[PBEsol] Ta3W2Mo3 in Imm2, +0.5% biaxial strain in the (010) plane: cell volume per atom = 16.3 Å3/atom
[r²SCAN] Pt2Ni3B2 in C2/m, at 1.5 GPa: cell volume per atom = 10.4 Å3/atom
[MACE-MPA-0 (machine-learned potential)] Zn2Ba in #74: cell volume per atom = 26.7 Å3/atom
[SevenNet-0 (machine-learned potential)] HgCd5S3TeSe2 in #8, (001) plane strained biaxially by -1.6%: cell volume per atom = 28.8 Å3/atom
[PET-MAD-S 1.6 (machine-learned potential)] NiSi in Pmmn: cell volume per atom = 11.3 Å3/atom [experiment: NiSi (Pnma): volume 12.15 Å³/atom (diffraction)]
[SevenNet-0 (machine-learned potential)] AuRbF6 in #148, (0001) plane strained biaxially by +1%: cell volume per atom = 18.1 Å3/atom
[r²SCAN] Pb3ZrTi2O9 in P4/mmm, at 6 GPa: cell volume per atom = 12.6 Å3/atom
[r²SCAN] UH2O4 in Cmce, +2% biaxial strain in the (100) plane: cell volume per atom = 11.1 Å3/atom [experiment: unstrained UH2O4 (Pbca): volume 12.59 Å³/atom (diffraction)]
[rev-vdW-DF2] ScSe3 in #63: cell volume per atom = 21.2 Å3/atom
[PBEsol] Co3Ta in #166: cell volume per atom = 11.5 Å3/atom [experiment: volume 12.21 Å³/atom (diffraction)]
[HSE06+D3] GaInTeS in #6, ordered Pm structure with 0% unlike-atom pairs: cell volume per atom = 29.1 Å3/atom
[r²SCAN] RhCo2Fe9 in P4/mmm: cell volume per atom = 10.3 Å3/atom
[PET-OMAD-S (machine-learned potential)] BaCd2 in P6/mmm: cell volume per atom = 30.9 Å3/atom
[r²SCAN] Cu3Ni4Co in #65: cell volume per atom = 10.9 Å3/atom
[vdW-DF3-opt2] CuTiSc2 in #123, -0.5% uniaxial deformation along [001]: cell volume per atom = 18.2 Å3/atom
[PBEsol] SnGe7SeTe7 in #8: cell volume per atom = 26.3 Å3/atom
[PET-MAD-S 1.6+D3(BJ) (machine-learned potential)] ordered Ga0.375Al0.625As in #8: cell volume per atom = 22.5 Å3/atom
[HSE06+D3(BJ)] C3H9ISn in #11: cell volume per atom = 13.3 Å3/atom
[PBEsol] Al8Cu4Rh3Co in #44: cell volume per atom = 12.9 Å3/atom
[r2SCAN+D3(BJ)] TiZrSe2S2 in #10, (100) plane strained biaxially by +1.5%: cell volume per atom = 22.9 Å3/atom
[HSE12s] GaIr in #14: cell volume per atom = 14.0 Å3/atom [experiment: GaIr (Pm-3m): volume 13.55 Å³/atom (diffraction)]
[PBEsol] Zn6Fe in #225, AFM stacking of FM (111) layers: cell volume per atom = 14.0 Å3/atom
[LDA] CrZn in P4/nmm, spins up-down-up-down: cell volume per atom = 12.1 Å3/atom
[LDA] ZnSe in I-43m: cell volume per atom = 27.8 Å3/atom [experiment: ZnSe (F-43m): volume 22.55 Å³/atom (diffraction)]